Calculated properties

We ran LDA on NaFeO2 (space group R-3m) and found that its V/N is 9.0 A^3/atom. Experiment gives NaFeO2 (Pna21) a volume of 13.60 Å³/atom (diffraction).
We ran rigid-ion Morse (force field) on BaZnO2 (space group P3121) (-0.75% biaxial strain in the (0001) plane) and found that its E_strain is 0.659 meV per atom and its mean in-plane stress σ∥ (positive = tensile) is -0.820 GPa.
We ran Stillinger-Weber (force field) on Cd3ZnS4 (space group P3m1) (+1.2% biaxial strain in the (0001) plane) and found that its V/N is 23.8 A^3/atom.
We ran PBEsol on SrPb3 (space group Pm-3m) and found that its formation energy from the elements is -0.39 eV/atom.
We ran AM05 on pyrophanite (MnTiO3) (space group R-3) and found that its hole effective mass (harmonic mean over directions) is 2.274 mₑ and its maximum local spin moment is 4.178 μ_B. As measured, it has an ordered moment of 4.55 μB (I, for Mn, neutron diffraction).
We ran PBEsol+D3 on SnSiO4 (space group C2, no. 5) and found that its formation energy from the elements is -2.02 eV/atom.
When trigonal Te (space group P3121, no. 152) is calculated with PBE+D4, the V/N is 32.7 A^3/atom. Experimentally, it has a volume of 34.00 Å³/atom (diffraction).
When Co3SeSn2S (space group R3m, no. 160) is calculated with PET-OMat-S (machine-learned potential), the lowest ω_opt(Γ) (< 0 if imaginary) is 96.25 cm⁻¹.
We ran WC on CoNi3 (space group P4/mmm, no. 123) and found that its net magnetic moment μ is 0.91 μ_B/atom. Experimentally, Co0.25Ni0.75 (alloy, fcc, Fm-3m) has a saturation moment per atom of 0.876 μB (298 K).
We ran PBE on calcite-type NaNO3 (at 1.5 GPa) and found that its calculated Eg (direct) is 3.285 eV.
When Ta2H (space group C2/m, no. 12) is calculated with PET-OMAD-S (machine-learned potential), the formation energy from the elements is -0.15 eV/atom. Measurements on Ta2H (phase not stated) find a formation enthalpy of -32.6 kJ/mol (single crystal, 298 K).
When CoNiSi4 (space group P4/mmm, no. 123) (+1% biaxial strain in the (001) plane) is calculated with GFN1-xTB (tight binding), the E_strain is 1.025 meV per atom and the mean in-plane stress σ∥ (positive = tensile) is 1.287 GPa.
When GeSi5C6 (space group P3m1, no. 156) is calculated with HSE06@PBE, the calculated band-gap energy is 2.58 eV.
When HfZr2TiO8 (space group I-42m) is calculated with r2SCAN, the conduction-band effective mass is 2.95 mₑ.
We ran LAK on Sn2BiTaO6 (space group Pmm2, no. 25) and found that its calculated band-gap energy is 1.99 eV.
We ran RPBE on In2AlN3 (space group Cmc21) and found that its V/N is 14.4 A^3/atom.
When a 2D sheet of In3GaSe3S (+0.75% biaxial strain in its plane) is calculated with r2SCAN (remark: doubtful), the hole effective mass (harmonic mean over directions) is 3.057 mₑ.
We ran RPBE on Co2Pt2GeSi3 (space group Pm, no. 6) and found that its near-Fermi-level density of states (DOS, window half-width ≈ 0.2 eV) is 0.288 states/eV per atom.
We ran LDA on AlSn (space group P-6m2, no. 187) (remark: without LO-TO splitting) and found that its highest-frequency Γ mode without LO–TO splitting is 233 cm⁻¹.
We ran PW91 on AgGaSeTe (space group Cc, no. 9) (-1.2% biaxial strain in the (001) plane) and found that its calculated Eg (direct) is 0.300 eV.
When chalcopyrite CuGaSe2 (space group I-42d, no. 122) is calculated with LDA, the V/N is 21.0 A^3/atom. As measured, CuGaSe2 (I-42d) has a volume of 21.76 Å³/atom (293 K, diffraction).
We ran PBEsol+D3(BJ) on CdHgBr2I2 (space group P-4m2, no. 115) (+3% biaxial strain in the (001) plane, other dimensions held) and found that its calculated band-gap energy is 1.19 eV.
When MgLaYO4 (space group I4mm, no. 107) is calculated with TPSS (remark: doubtful: it includes the strain energy of another functional's geometry), the formation energy from the elements is -3.23 eV/atom.
We ran PBEsol on Bi2MoO6 (space group Cmce) (at 8 GPa) and found that its calculated band-gap energy is 0.00 eV. Experiment gives Bi2MoO6 (γ, Pca21) at ambient pressure an optical gap of 2.7 eV.